CaAl2HfO6 (calcium aluminum hafnium oxide) (space group No. 123) was studied in DFT (PBE), where its hole mass (harmonic mean over directions) equals 0.826 m_e, its shear modulus (Hill average) equals 131.3 GPa, its Young's modulus (Hill average) equals 322.1 GPa, its elastic constant C11 equals 364.9 GPa and its elastic constant C12 equals 122.2 GPa. hcp Fe (space group P63/mmc) (+0.75% biaxial strain in the (10-10) plane) was studied in EAM (force field), where its volume equals 11.8 Å³/atom. In the lab, unstrained Fe (Im-3m) shows a volume of 11.64 Å³/atom (10 K, diffraction). An ultrathin sheet of TiS2 (titanium sulfide) (on the lattice of TiSe2) was studied in HSE06 hybrid DFT, where its computed band gap equals 1.26 eV. Within DFT (PBE), an ultrathin sheet of Cr2PbGeI2 is found to have a mean distance to the nearest neighbour of 2.789 Å, a height between the outermost atoms of 7.900 Å, a lattice constant a of 4.108 Å and a mean distance from the Cr site to its 6 nearest neighbours of 2.838 Å. ZnSnO3 (zinc tin oxide) (space group No. 160) (+1.2% biaxial strain in the (0001) plane) was studied in PET-MAD-S 1.6+D3(BJ) (machine-learned potential), where its lowest optical phonon at the zone centre (negative if imaginary) equals 129.3 cm⁻¹. Within r2SCAN meta-GGA, WGe2 (tungsten germanide) (space group No. 139) (at 3 GPa) (remark: without LO-TO splitting) is found to have a highest zone-center phonon frequency of 280 cm-1. Within SevenNet-l3i5 (machine-learned potential), NiAgCu4 intermetallic (space group No. 6) is found to have a bulk modulus of 134 GPa. zinc-blende GaAs (-1.6% biaxial strain in the (001) plane) was studied in PW91, where its energy relative to the unstrained cell equals 4.103 meV/atom and its mean in-plane stress, positive in tension equals -1.724 GPa.